AM05 run on hauerite (MnS2) (space group Pa-3) finished: modulus of elasticity in shear (isotropic) = 106 GPa, aggregate Young's modulus = 260 GPa, isotropic Poisson's ratio = 0.232, elastic constant C11 = 383 GPa, elastic constant C12 = 51.6 GPa, elastic constant C13 = 51.6 GPa
r2SCAN0 run on cubic perovskite KNbO3 finished: modulus of elasticity in shear (isotropic) = 137 GPa, aggregate Young's modulus = 338 GPa, isotropic Poisson's ratio = 0.237, elastic constant C11 = 463 GPa, elastic constant C12 = 90.3 GPa, elastic constant C13 = 90.3 GPa; vs expt.: C11 255 GPa (cubic perovskite), C12 80 GPa (cubic, high-temperature cubic phase)
PBE+D3 run on Er1 O4 V1 (space group I4_1/amd, tetragonal) finished: modulus of elasticity in shear (isotropic) = 53.1 GPa, aggregate Young's modulus = 142 GPa, isotropic Poisson's ratio = 0.333, elastic constant C11 = 259 GPa, elastic constant C12 = 52.3 GPa, elastic constant C13 = 88.1 GPa; vs expt.: C11 256.6 GPa (Brillouin scattering), C12 53 GPa (Brillouin scattering), C13 79 GPa (Brillouin scattering)
PBE+D3 run on hcp CrH finished: modulus of elasticity in shear (isotropic) = 174 GPa, aggregate Young's modulus = 429 GPa, isotropic Poisson's ratio = 0.232, elastic constant C11 = 469 GPa, elastic constant C12 = 177 GPa, elastic constant C13 = 151 GPa
PBE0 run on colquiriite LiCaAlF6 finished: modulus of elasticity in shear (isotropic) = 38.1 GPa, aggregate Young's modulus = 96.8 GPa, isotropic Poisson's ratio = 0.271, elastic constant C11 = 119 GPa, elastic constant C12 = 42.5 GPa, elastic constant C13 = 50.4 GPa; vs expt.: Young's modulus 96 GPa (trigonal, 300 K)
rVV10 run on ZrB12 (space group Fm-3m) finished: modulus of elasticity in shear (isotropic) = 206 GPa, aggregate Young's modulus = 476 GPa, isotropic Poisson's ratio = 0.156, elastic constant C11 = 432 GPa, elastic constant C12 = 130 GPa, elastic constant C13 = 130 GPa; vs expt.: C11 443 GPa (low-temperature measurement), C12 129 GPa (low-temperature measurement)
LDA run on alpha-MoSi2 (space group I4/mmm, tetragonal) finished: modulus of elasticity in shear (isotropic) = 194 GPa, aggregate Young's modulus = 454 GPa, isotropic Poisson's ratio = 0.167, elastic constant C11 = 428 GPa, elastic constant C12 = 126 GPa, elastic constant C13 = 100 GPa; vs expt.: shear modulus 164.8 GPa (tetragonal, about 95% dense, 5.991 g/cc), Young's modulus 388.6 GPa (tetragonal, about 96% dense, 6.041 g/cc), Poisson's ratio 0.15 (single crystal, ultrasonic pulse echo at room temperature), C11 417 GPa, C12 115 GPa (C11b, single crystal, 0 K values), C13 83.8 GPa
RPBE run on chalcopyrite-type ZnGeP2 finished: modulus of elasticity in shear (isotropic) = 47.1 GPa, aggregate Young's modulus = 115 GPa, isotropic Poisson's ratio = 0.219, elastic constant C11 = 112 GPa, elastic constant C12 = 44.9 GPa, elastic constant C13 = 46.7 GPa
RPBE run on chrysoberyl (BeAl2O4) finished: modulus of elasticity in shear (isotropic) = 139 GPa, aggregate Young's modulus = 339 GPa, isotropic Poisson's ratio = 0.220, elastic constant C11 = 381 GPa, elastic constant C12 = 110 GPa, elastic constant C13 = 90.3 GPa; vs expt.: shear modulus 160 GPa (single crystal, aggregate average of measured single-crystal elastic constants), Young's modulus 446 GPa, Poisson's ratio 0.3
BEEF-vdW run on cubic BaTiO3 (space group Pm-3m, cubic) finished: modulus of elasticity in shear (isotropic) = 106 GPa, aggregate Young's modulus = 259 GPa, isotropic Poisson's ratio = 0.227, elastic constant C11 = 273 GPa, elastic constant C12 = 101 GPa, elastic constant C13 = 101 GPa; vs expt.: Young's modulus 120 GPa (cubic, ceramic, above Tc), C11 214 GPa (cubic), C12 140 GPa (cubic); BaTiO3 (P4mm): Poisson's ratio 0.31 (polycrystal); BaTiO3 (tetragonal, P4mm): shear modulus 67 GPa (polycrystal, 293 K, isotropic average from single-crystal data)
MS2 run on GaSb-I finished: modulus of elasticity in shear (isotropic) = 32.6 GPa, aggregate Young's modulus = 80.7 GPa, isotropic Poisson's ratio = 0.237, elastic constant C11 = 81.6 GPa, elastic constant C12 = 35.9 GPa, elastic constant C13 = 35.9 GPa; vs expt.: shear modulus 34.2 GPa (isotropic average of measured elastic constants), Young's modulus 85 GPa (polycrystal, 298 K), Poisson's ratio 0.31 (zincblende), C11 88.5 GPa (single crystal, 298 K, adiabatic), C12 40.4 GPa (cubic, 298 K)
BLYP run on triclinic CuWO4 finished: modulus of elasticity in shear (isotropic) = 32.2 GPa, aggregate Young's modulus = 81.7 GPa, isotropic Poisson's ratio = 0.267, elastic constant C11 = 120 GPa, elastic constant C12 = 75.3 GPa, elastic constant C13 = 69.8 GPa
rVV10 run on CsCl-type TlCl finished: modulus of elasticity in shear (isotropic) = 11.5 GPa, aggregate Young's modulus = 30.6 GPa, isotropic Poisson's ratio = 0.334, elastic constant C11 = 48.6 GPa, elastic constant C12 = 21.8 GPa, elastic constant C13 = 21.8 GPa; vs expt.: shear modulus 9.3 GPa, Young's modulus 24 GPa, Poisson's ratio 0.33, C11 40.1 GPa (single crystal), C12 15.3 GPa (single crystal)
vdW-DF3-opt2 run on yttrium gallium garnet (Y3Ga5O12) finished: modulus of elasticity in shear (isotropic) = 83.5 GPa, aggregate Young's modulus = 214 GPa, isotropic Poisson's ratio = 0.283, elastic constant C11 = 268 GPa, elastic constant C12 = 113 GPa, elastic constant C13 = 113 GPa; vs expt.: shear modulus 92 GPa (garnet, single crystal, average from measured elastic constants, Brillouin scattering), Young's modulus 235 GPa (garnet, single crystal, average from measured elastic constants, Brillouin scattering), Poisson's ratio 0.28 (garnet, single crystal, average from measured elastic constants, Brillouin scattering), C11 290 GPa (garnet), C12 117.3 GPa (ultrasonic velocities)
RPBE run on Bi5 Cs1 Ti3 (space group P6/mmm, hexagonal) finished: modulus of elasticity in shear (isotropic) = 9.77 GPa, aggregate Young's modulus = 25.0 GPa, isotropic Poisson's ratio = 0.282, elastic constant C11 = 64.1 GPa, elastic constant C12 = 26.2 GPa, elastic constant C13 = 7.0 GPa
BEEF-vdW run on hcp Tb finished: modulus of elasticity in shear (isotropic) = 23.8 GPa, aggregate Young's modulus = 59.9 GPa, isotropic Poisson's ratio = 0.256, elastic constant C11 = 69.9 GPa, elastic constant C12 = 22.4 GPa, elastic constant C13 = 25.2 GPa; vs expt.: shear modulus 22.7 GPa (alpha, hcp, 300 K), Young's modulus 57.5 GPa (hcp), Poisson's ratio 0.261 (derived from other measured elastic data), C11 69.2 GPa (hexagonal, single crystal, 298 K), C12 25 GPa (hexagonal, single crystal, 298 K), C13 21.8 GPa (hexagonal, single crystal, 298 K)
vdW-DF2 run on orthorhombic CuFe2S3 finished: modulus of elasticity in shear (isotropic) = 22.6 GPa, aggregate Young's modulus = 59.7 GPa, isotropic Poisson's ratio = 0.320, elastic constant C11 = 93.7 GPa, elastic constant C12 = 35.0 GPa, elastic constant C13 = 34.2 GPa
B3LYP run on Ba1 F4 Zn1 (space group Cmc2_1, orthorhombic) finished: modulus of elasticity in shear (isotropic) = 24.4 GPa, aggregate Young's modulus = 64.4 GPa, isotropic Poisson's ratio = 0.319, elastic constant C11 = 124 GPa, elastic constant C12 = 41.7 GPa, elastic constant C13 = 63.9 GPa
BEEF-vdW run on β-AgI (space group P63mc) finished: modulus of elasticity in shear (isotropic) = 4.73 GPa, aggregate Young's modulus = 13.2 GPa, isotropic Poisson's ratio = 0.396, elastic constant C11 = 27.9 GPa, elastic constant C12 = 18.9 GPa, elastic constant C13 = 16.4 GPa; vs expt.: shear modulus 4.4 GPa (β), Young's modulus 12 GPa (β), Poisson's ratio 0.4 (β), C11 29.3 GPa (wurtzite, 298 K), C12 21.3 GPa (β, single crystal, 298 K, constant electric field), C13 19.6 GPa (wurtzite, 298 K)
PBEsol run on cubic Laves phase ZrFe2 finished: modulus of elasticity in shear (isotropic) = 73.4 GPa, aggregate Young's modulus = 193 GPa, isotropic Poisson's ratio = 0.317, elastic constant C11 = 252 GPa, elastic constant C12 = 138 GPa, elastic constant C13 = 138 GPa; vs expt.: shear modulus 75.6 GPa (longitudinal and transverse sound velocities), Young's modulus 186 GPa (polycrystal, sound velocities), Poisson's ratio 0.26 (polycrystal, derived from the sound-velocity E and G of Okada et al.)
B3LYP run on rock-salt CsF (space group Fm-3m, cubic) finished: modulus of elasticity in shear (isotropic) = 9.95 GPa, aggregate Young's modulus = 25.8 GPa, isotropic Poisson's ratio = 0.297, elastic constant C11 = 38.1 GPa, elastic constant C12 = 12.7 GPa, elastic constant C13 = 12.7 GPa; vs expt.: shear modulus 9.61 GPa (NaCl structure, polycrystal, 298 K, Voigt-Reuss-Hill average of single-crystal constants, from single-crystal elastic constants), Young's modulus 25.41 GPa (NaCl structure, polycrystal, 298 K, Voigt-Reuss-Hill average of single-crystal constants, from single-crystal elastic constants), Poisson's ratio 0.318 (Voigt-Reuss-Hill average of Haussühl's measured elastic constants), C11 44.06 GPa (NaCl structure, single crystal, 298 K, adiabatic, ultrasonic), C12 13.8 GPa (NaCl structure)
LAK run on tetragonal AgGaS2 finished: modulus of elasticity in shear (isotropic) = 23.1 GPa, aggregate Young's modulus = 61.7 GPa, isotropic Poisson's ratio = 0.339, elastic constant C11 = 89.6 GPa, elastic constant C12 = 52.3 GPa, elastic constant C13 = 54.8 GPa; vs expt.: shear modulus 19 GPa, Young's modulus 52 GPa, Poisson's ratio 0.37, C11 87.9 GPa (tetragonal, single crystal, 298 K), C12 58.4 GPa (chalcopyrite, Brillouin scattering), C13 59.6 GPa (average of published measurements)
r2SCAN+rVV10 run on inverse spinel NiFe2O4 (space group Imma, orthorhombic) finished: modulus of elasticity in shear (isotropic) = 72.1 GPa, aggregate Young's modulus = 194 GPa, isotropic Poisson's ratio = 0.341; vs expt.: NiFe2O4 (Fd-3m): Young's modulus 180 GPa, Poisson's ratio 0.327 (polycrystal, 298 K); NiFe2O4 (trevorite, Fd-3m): shear modulus 71.3 GPa (ultrasonic)
RPBE run on Cr3 Si1 (space group Pm-3n, cubic) finished: modulus of elasticity in shear (isotropic) = 149 GPa, aggregate Young's modulus = 369 GPa, isotropic Poisson's ratio = 0.237, elastic constant C11 = 459 GPa, elastic constant C12 = 122 GPa, elastic constant C13 = 122 GPa; vs expt.: shear modulus 137 GPa, Young's modulus 350 GPa, Poisson's ratio 0.286, C11 416 GPa, C12 98.7 GPa